formula & space group & system & theory & remark & result & experiment \\
\hline
ScAlN2(110) surface & P4/mmm, no. 123 & d_slab = 6.5 Å & LDA & - & valence band maximum below the vacuum level 3.8 eV & - \\
Ag2LiCl2Br(11-20) surface & P3m1, no. 156 & d_slab = 3.8 Å & HSE06 & - & computed Eg 3.9 eV & - \\
In3Ga2P3As2(100) surface & Imm2, no. 44 & d_slab = 4.1 Å & PBE & - & avg. NN distance rNN 2.450 Å; vertical distance between the film's topmost and bottommost nuclei 3.281 Å; shortest interatomic distance 2.306 Å & - \\
fcc iridium & Fm-3m, no. 225 & neutral vacancy, relative to the pure elements, supercell of 27 atoms & MEAM (force field) & - & formation energy E_f 3.5 eV & Ir (Fm-3m): vacancy formation energy 1.97 eV \\
In2BAs3 & P3m1, no. 156 & neutral arsenic vacancy (next to 1 B), biaxial ε∥ = +3%, (0001) plane in the ordered lattice's basis, cell size 24 atoms, μi at pure-element values & PBE+D3(BJ) & doubtful: it includes the strain energy of another functional's geometry & formation energy E_f 2.1 eV & - \\
Ga2AlP3 & P3m1, no. 156 & silicon incorporated on the gallium sublattice (site 1 of 2), on 1 of 8 sublattice sites & SevenNet-0 (machine-learned potential) & - & substitution energy 0.6 eV & - \\
Al3BiO6 & R3, no. 146 & - & PW91 & - & computed Eg 2.7 eV & - \\
Cd2SeTe(11-20) surface & R3m, no. 160 & d_slab = 4.5 Å & PBEsol & - & avg. NN distance rNN 2.610 Å; vertical distance between the film's topmost and bottommost nuclei 2.957 Å; shortest interatomic distance 2.561 Å & - \\
TaNbCN & R3m, no. 160 & neutral carbon self-interstitial, relative to the pure elements, supercell of 28 atoms & PBEsol & - & formation energy E_f 4.4 eV & - \\
BaSrZrSnO6 & I-4, no. 82 & - & PBE & - & volume 14 A^3/atom & - \\
double perovskite Ba2ZnMoO6 & - & neutral zinc vacancy, 40-atom supercell & PBEsol & doubtful: the moment doesn't fit the electron count, so bands are partly filled on this k-mesh & net spin magnetization integrated over the cell 0.743 μ_B; largest single-site spin moment (m_max) 0.077 μ_B & - \\
Ge2Sc2Te5 & P-3m1, no. 164 & neutral hydrogen in an interstitial position, 36-atom supercell & rVV10 & - & maximum host-atom displacement 0.111 Å & - \\
CsCl-type ScAg & - & tantalum incorporated on the scandium sublattice, on 1 of 16 sublattice sites & optB86b-vdW & doubtful: it includes the strain energy of another functional's geometry & substitution energy 2.3 eV & - \\
TaWS4 & P-6m2, no. 187 & niobium incorporated on the tungsten sublattice, on 1 of 4 sublattice sites & PBE+D3(BJ) & doubtful & electronic density of states near the Fermi level (within about 0.4 eV) 0.440 states/eV per atom & - \\
GeSiO4(010) surface & Pc, no. 7 & d_slab = 7.1 Å & PBEsol & - & avg. NN distance rNN 1.628 Å; vertical distance between the film's topmost and bottommost nuclei 6.306 Å; shortest interatomic distance 1.621 Å & - \\
molybdenum trioxide & P6/mmm, no. 191 & - & PBEsol & - & computed Eg 0.0 eV & MoO3 (orthorhombic alpha-MoO3, Pnma): band gap 3.2 eV \\
Hf3Zr2N5 & C2/m, no. 12 & scandium incorporated on the zirconium sublattice, on 1 of 6 sublattice sites & PET-OMat-S (machine-learned potential) & - & substitution energy -0.6 eV & - \\
SnGe3 & P3m1, no. 156 & neutral tin vacancy (next to 1 Ge and 3 Sn), 36-atom supercell & PBEsol & - & average displacement of first-nearest-neighbor atoms away from the defect site -0.569 Å; maximum host-atom displacement 0.622 Å & - \\
ZrTiSi4(010) surface & Amm2, no. 38 & d_slab = 7.2 Å & LDA & doubtful: it includes the strain energy of another functional's geometry & γ_surf 2.3 J m-2 & - \\
Ta2NbN3(10-10) surface & P-62m, no. 189 & d_slab = 9.0 Å & PET-MAD-S 1.6 (machine-learned potential) & - & γ_surf 3.2 J m-2 & - \\
FeRu(110) surface & P4/mmm, no. 123 & d_slab = 7.3 Å & PBE & doubtful & electronic density of states near the Fermi level (within about 0.2 eV) 1.566 states/eV per atom & - \\
LiFeP & P4/nmm & - & PBEsol & - & electronic density of states near the Fermi level (within about 0.4 eV) 0.567 states/eV per atom & - \\
α-quartz germanium dioxide(0001) surface & P3221, no. 154 & d_slab = 9.6 Å & HSE06@PBE & - & valence band maximum below the vacuum level 9.6 eV & - \\
BaFe2Al9 & P6/mmm, no. 191 & gold incorporated on the iron sublattice, 16.7% Au doping & LDA & - & electronic density of states near the Fermi level (within about 0.4 eV) 0.438 states/eV per atom & - \\